| Compound | Symmetry | Method | Mean atomic volume [A^3/atom] | observed |
|---|---|---|---|---|
| Zr3TiV6Ir2 | R3m | r²SCAN+SOC | 16 | - |
| Ag3AuSn | Cm | PET-OMat-S (machine-learned potential) | 19 | - |
| Ba2NiBiO6 | I4/mmm | PET-OMAD-S (machine-learned potential) | 14 | - |
| Ti2V2Cr | Fmmm | PBEsol | 14 | - |
| Ga2Al3N5 | Imm2 | r2SCAN | 11 | - |
| AuCuIn4 | P4/mmm | HSE06 | 22 | - |
| La4PtNi3 | Pmm2 | PBEsol | 22 | - |
| Sc2Ni3Sn2 | Cm | r2SCAN | 17 | - |
| InGaAl4Sb2As4 | Cm | PET-OMAD-S (machine-learned potential) | 26 | - |
| CdTaCu4 | F-43m | PBEsol | 13 | - |
| CuS | F-43m | PET-OMAD-S (machine-learned potential) | 17 | CuS (P63/mmc): volume 17.04 Å³/atom (diffraction) |
| Ta4Pb4SeS7 | Cm | MACE-MPA-0 (machine-learned potential) | 23 | - |
| Ca2YAu2AgIn3 | Amm2 | PBEsol | 23 | - |
| TiIr3 | P6_3/mmc | r²SCAN+SOC | 14 | TiIr3 (Pm-3m): volume 14.21 Å³/atom (diffraction) |
| vanadium(IV) oxide | C2/m | GAM | 11 | VO2 (P21/c): volume 9.79 Å³/atom (diffraction) |
| Pt3ZnPb2 | Cmcm | PBEsol | 20 | - |